monoclinic Cs3PbSb3 (space group Cm) by PBEsol => average volume per atom 43.9 Å³ per atom
orthorhombic BaNiO2 (space group Cmcm), +2.4% biaxial strain in the (100) plane by HSE06 => lattice parameter a 5.690 Å, b 9.359 Å, c-axis lattice parameter 4.902 Å, density 5.801 g/cm^3, mean nearest-neighbor separation 2.079 Å, minimum first-shell distance around Ni 1.883 Å [experiment: BaNiO2 (Cmcm): a = 5.735, b = 9.19, c = 4.755 Å (diffraction, on the paper's own axes)]
Zr2V6SiGe3 (space group C2) by MACE-MPA-0 (machine-learned potential) => lowest q = 0 optical phonon frequency ν_opt (minus sign if imaginary) 98.16 cm^-1
orthorhombic PbBi2S4 (space group Cmcm) by r²SCAN => density 6.795 g/cm^3, mean nearest-neighbor separation 2.800 Å, lattice parameter a 4.030 Å, b 13.24 Å, c-axis lattice parameter 13.80 Å, mean Pb-site bond distance (CN = 6) 3.061 Å [experiment: PbBi2S4 (galenobismutite, Pnma): density = 7.136 g/cm³ (polycrystal)]
C10HgMn2O10 (space group P-1), +3% biaxial strain in the (010) plane by r2SCAN+rVV10 => average volume per atom 15.3 Å³ per atom [experiment: unstrained C10HgMn2O10 (P-1): volume = 16.19 Å³/atom (diffraction)]
rhombohedral Bi (space group R-3m), +0.75% uniaxial strain along [11-20] by PBEsol => strain energy 0.314 meV per atom, σ (uniaxial, tension positive) 0.404 GPa
Li2SiTe3 (space group Imm2) by PBEsol (remark: without LO-TO splitting) => top zone-centre optical mode 392 cm^-1
rhombohedral Sc3Zr2N4 (space group R-3m) by AM05 => density of states N(E) averaged over approximately EF ± 0.2 eV 0.330 states/eV per atom
tetragonal LaPtPb2Si (space group I4mm) by PBEsol => average volume per atom 24.1 Å³ per atom
hexagonal WAl2 (space group P6422) by optB86b-vdW => density of states N(E) averaged over approximately EF ± 0.2 eV 0.749 states/eV per atom
hexagonal CaCdPH (space group P63mc), +1% biaxial strain in the (0001) plane by HSE06 => (0001) out-of-plane strain -0.841 %
monoclinic Cu3AsS3Se (space group Cm), -1.5% biaxial strain in the (010) plane by r²SCAN => density of states N(E) averaged over approximately EF ± 0.2 eV 0.099 states/eV per atom, strain energy 4.052 meV per atom, mean in-plane stress σ∥ (positive = tensile) -2.165 GPa